Simulation summary

According to HSE06, ordered Mg0.5Cd0.5GeBiAs (C2, monoclinic) (remark: doubtful: it includes the strain energy of another functional's geometry) has a mixing energy relative to MgCdGe2As4 and MgCdGe2Bi4 in the I-4 structure of 36.10 meV per atom. At the PBEsol level, Mg2TiGeO6 (R3) shows a hole effective mass (harmonic mean over directions) of 1.541 m_0, a Voigt–Reuss–Hill shear modulus of 90.04 GPa, a Young's modulus (Voigt–Reuss–Hill average) of 230.7 GPa, a maximum phonon frequency at Γ (simulation cell) of 693.9 1/cm, a mixing energy relative to MgTiO3 and MgGeO3 in the R-3 structure of 25.17 meV per atom and a Poisson's ratio (Hill) of 0.281. At the rMS-RPBEl level, Be2PN3 (Cmc21, orthorhombic) shows a formation energy from the elements of -0.91 eV atom⁻¹. At the HSE06 level, BiAuCu2Se4 (I-42m, tetragonal) shows a density of states within about 0.4 eV of the Fermi energy of 0.308 states/eV per atom. According to LDA, AlAuZr (P63mc, hexagonal) has a density of states within about 0.2 eV of the Fermi energy of 0.303 states/eV per atom. According to HSE06, InTlS2-II has a calculated min. direct gap of 1.836 eV. In experiments on InTlS2 (monoclinic layered, C2/c), the smallest direct gap is 2.28 eV (300 K, optical measurements). According to r2SCAN+rVV10, InLuLaF7 (Amm2, orthorhombic) has a formation energy from the elements of -3.82 eV atom⁻¹. According to r2SCAN, PdGe (P4/nmm, tetragonal) has a formation energy from the elements of -0.35 eV atom⁻¹. According to SevenNet-l3i5 (machine-learned potential), open-framework Si (Si24) (-1.6% uniaxial strain along [010]) has a min. optical phonon freq. at Γ (imag. as negative) of 56.39 1/cm. According to HISS, zinc-blende ZnS (F-43m) (+2% uniaxial strain along [001], other dimensions held) has a calculated min. direct gap of 3.794 eV. In the lab, unstrained ZnS (β, F-43m) shows a band gap of 3.6 eV (0 K). According to HSE06, IrY2Si (Amm2, orthorhombic) (-2% uniaxial strain along [001]) has a volume of 21.8 Å³/atom. At the HSE06 level, TaAl2AsO8 (Cmmm, orthorhombic) shows a polycrystalline transverse sound velocity of 4.798 km s⁻¹ and a Debye characteristic temperature from elastic data of 746.3 K.